Calculated properties

monoclinic Al₆Cu₂AgNi [#8] / r2SCAN / V/N 15.0 A^3/atom
triclinic Hg₄MgCa₃As₄ [#1] / r2SCAN / V/N 25.4 A^3/atom
rhombohedral Cd₃MgS₂Se₂ [#160] / HSE06 / V/N 26.5 A^3/atom
orthorhombic TlK₂Cl₃ [#71] / N12-SX / V/N 32.4 A^3/atom
Zn5S2Te3 [I-4m2] / PBEsol / V/N 24.2 A^3/atom
monoclinic Rb₂Te₅ [#12] / HSE06 / V/N 40.6 A^3/atom
trigonal Bi₂Zn₂Ca [#164] / SevenNet-l3i5 (machine-learned potential) / V/N 28.4 A^3/atom
tetragonal SnGeC₄Si₂ [#82] / GFN1-xTB (tight binding) / V/N 11.9 A^3/atom
tetragonal Hg₂PdZr [#123] / MACE-MPA-0 (machine-learned potential) (remark: doubtful: it relaxed to a cell whose proportions differ from the given one's by over 8%) / V/N 20.1 A^3/atom
rh-In₂O₃ / r2SCAN / V/N 12.8 A^3/atom [expt.: volume = 12.61 Å³/atom (diffraction)]
orthorhombic Ba₂Te₂SeS₃ [#38] / PET-MAD-S 1.6 (machine-learned potential) / V/N 29.4 A^3/atom
tetragonal Zn₂HfSc [#123] / PBEsol / V/N 17.6 A^3/atom
tetragonal PdRh₃ [#123] / r2SCAN / V/N 14.0 A^3/atom
monoclinic SnGe₄C [#8] / r2SCAN / V/N 20.3 A^3/atom
orthorhombic Ti₄ZrHf₃As₄ [#38] / PBEsol / V/N 16.9 A^3/atom
monoclinic GaAl₃In₂P₄As₂ [#5] / GFN1-xTB (tight binding) / V/N 23.2 A^3/atom
orthorhombic CuMnZr₆ [#65] / PBEsol / V/N 19.1 A^3/atom
tetragonal In₂Ca₄O [#141] / PBEsol / V/N 23.2 A^3/atom
rhombohedral Cu₂Pt₂Co [#166] / PBEsol / V/N 12.9 A^3/atom
trigonal GaFeCsF₆ [#149] / HSE06 / V/N 18.3 A^3/atom
GeSiC2 [Ama2] / PET-OMAD-S (machine-learned potential) (remark: doubtful: it relaxed to a cell whose proportions differ from the given one's by over 8%) / V/N 14.2 A^3/atom
triclinic Zn₃MgCd₄O₈ [#1] / MACE-MPA-0 (machine-learned potential) / V/N 14.5 A^3/atom
orthorhombic Ti₂MgO₄ [#63] / r2SCAN / V/N 9.7 A^3/atom
monoclinic In₂Sc₄LuY₃N₁₀ [#5] / HSE06 / V/N 12.8 A^3/atom
orthorhombic Zn₂AgZr [#63] / r2SCAN / V/N 17.0 A^3/atom
rhombohedral Co₄Rh₃ [#166] / PET-OMat-S (machine-learned potential) / V/N 12.5 A^3/atom
orthorhombic CuBa₂O₄ [#69] / MACE-MPA-0 (machine-learned potential) / V/N 15.4 A^3/atom
triclinic Pd₄RbK₇S₄Se₄ [#1] / MACE-MPA-0+D3(BJ) (machine-learned potential) / V/N 25.1 A^3/atom
tetragonal Al₄Cu₅ [#139] / PET-OMat-S (machine-learned potential) / V/N 13.2 A^3/atom
rhombohedral NiTaSi [#166] / MACE-MPA-0 (machine-learned potential) / V/N 15.3 A^3/atom
monoclinic Ti₃S₄Te₂ [#12] / HSE06+D3(BJ) / V/N 21.0 A^3/atom
InSe2 [C2/m] / rVV10 / V/N 27.2 A^3/atom